## Al3In5Ga2As4Sb6 (Pm)
r²SCAN results
volume: 29.4 Å³ per atom

## tetragonal ordered HfGe0.5Si0.5O4 (I-4)
GGA-PBE results
calculated widest gap near the Fermi level: 4.467 eV
calculated gap between filled and empty levels: 4.467 eV

## orthorhombic La2PtAu (Amm2)
GGA-PBEsol results
formation energy: -0.93 eV per atom

## 2H-MoTe2 (P63/mmc)
rev-vdW-DF2 results
volume: 25.4 Å³ per atom
experiment: volume = 24.96 Å³/atom (diffraction)

## orthorhombic Fe3CoPdNi (Amm2), (0 1 0) slab, film 7.3 angstroms in thickness
GGA-PBEsol results
mean distance to the nearest neighbour: 2.441 Å
distance between the film's outermost nuclei: 5.668 Å
shortest distance between two atoms: 2.382 Å

## cubic LaIn3 (Pm-3m), (1 1 1) slab, film 8.3 angstroms in thickness
PBE+D3(BJ) results
density of states within about 0.2 eV of the Fermi level: 0.962 states/eV per atom

## Al2Cu (P-3m1), (10-10) surface, 5.0 Å film
GGA-PBEsol results
remark: doubtful: it includes the strain energy of another functional's geometry
surface energy: 1.34 J/m²

## monoclinic SnHfSiO6 (P2)
MACE-MPA-0+D3(BJ) (machine-learned potential) results
remark: doubtful: the cell and its end members may not have kept one structure
energy of mixing from SnSi2O6 and SnHf2O6 in the C222 structure: 12.19 meV/atom

## trigonal Ta2NbWC4 (P3m1), neutral vacant tantalum site (VTa) (site 1 of 2), calculated in a cell of 32 atoms
GGA-PBEsol results
mean outward shift of the defect site's first shell of neighbours: 0.031 Å
largest shift of a host atom: 0.166 Å

## monoclinic PtCu2 (P2_1/m), (0 1 0) slab, film 4.1 angstroms in thickness
r²SCAN results
mean distance to the nearest neighbour: 2.519 Å
distance between the film's outermost nuclei: 2.619 Å
shortest distance between two atoms: 2.467 Å

## tetragonal Nb3Mo3N4 (P4mm)
GGA-PBE results
density of states within about 0.4 eV of the Fermi level: 0.388 states/eV per atom

## rhombohedral ordered Mg0.2Zn0.8S (R3m), (11-20) slab, film 3.8 angstroms in thickness
DFT-LDA results
mean distance to the nearest neighbour: 2.226 Å
distance between the film's outermost nuclei: 2.555 Å
shortest distance between two atoms: 2.199 Å